Calculated properties

Compound & Space group & Case & Theory & Result & measured \\
\hline
TaP & I4$_1$md, No. 109 & (100) in-plane biaxial strain of +3%, no out-of-plane cell relaxation & DFT (r2SCAN) & calculated VBM–CBM gap 0.0 eV & unstrained TaP (I41md): band gap 0 eV (metallic, no gap) \\
Ni$_2$AgCu$_5$ & Pmm2, No. 25 & uniaxially strained by -3% along [100] & PET-OMat-S (machine-learned potential) & volume per atom 12 Å^3/atom & - \\
Sn$_3$MgS$_4$ & Pm$\bar{3}$m, No. 221 & - & DFT (LDA) & calculated VBM–CBM gap 0.0 eV & - \\
ScSb & P6$_3$/mmc, No. 194 & - & DFT (PBEsol) & density of states within about 0.2 eV of the Fermi energy 0.245 states/eV per atom; average Fermi velocity 5.062 10⁵ m/s; polycrystalline shear modulus in the Voigt-Reuss-Hill approximation 39.88 GPa; Young's modulus E in the Hill approximation 100.9 GPa; C11 101.4 GPa; C12 48.57 GPa & - \\